DFT results

Compound  Space group  Case  lab value  Method  Remark  Result
BiAuBa  No. 194  -  volume 31.84 Å³/atom (diffraction)  r2SCAN+rVV10  -  V/N 32 Å^3/atom
NaCr4Tc(CO)20(C2HNF2)3(CN)F2  No. 1  -  -  r2SCAN+rVV10  -  V/N 14 Å^3/atom
AlNaK2As2  No. 72  -  density 2.85 g/cm³ (orthorhombic, X-ray density)  r2SCAN+rVV10  -  calculated density 2.89 g cm⁻³; energy relative to competing phases -64 meV per atom; cohesive energy per atom 2.87 eV/atom
YCu2ScO4  R-3m  -  -  optB86b-vdW  -  calculated density 4.79 g cm⁻³; energy relative to competing phases 47 meV per atom
Lu2O2Te  No. 62  -  -  DFT-r2SCAN  -  total magnetic moment per atom 0.0 Bohr magnetons per atom
ZnIr2Ru3Si4  No. 166  -  -  DFT-r2SCAN  -  V/N 13 Å^3/atom
AlFe7B6  No. 2  element: Al  -  DFT-r2SCAN  -  surface energy of the most stable facet and termination 2.19 J m⁻²; electron work function for the energetically most favorable surface orientation and termination 4.90 eV; aluminum share of the lowest-energy facet viewed down the surface normal 17 %
Al3IrTe6  P-31c  (21-30) surface  -  r2SCAN+rVV10  may be polar  surface energy per unit area 0.4 J m⁻²
Pt2Ni7B8  No. 12  -  -  DFT-r2SCAN  -  formation energy -0.2 eV/atom
SrTeO3  No. 14  -  -  DD-r2SCANH with spin-orbit coupling  -  offset of the lowest direct gap above the band gap computed with DD-r²SCANH 0.13 eV
VScO3  No. 73  -  -  DFT-HSE06  -  theoretical E_g^dir 2.53 eV
ZnSiP2  No. 115  -  ZnSiP2 (I-42d): density 3.39 g/cm³ (X-ray)  DFT-r2SCAN  -  calculated density 3.42 g cm⁻³; energy relative to competing phases 48 meV per atom; cohesive energy per atom 3.58 eV/atom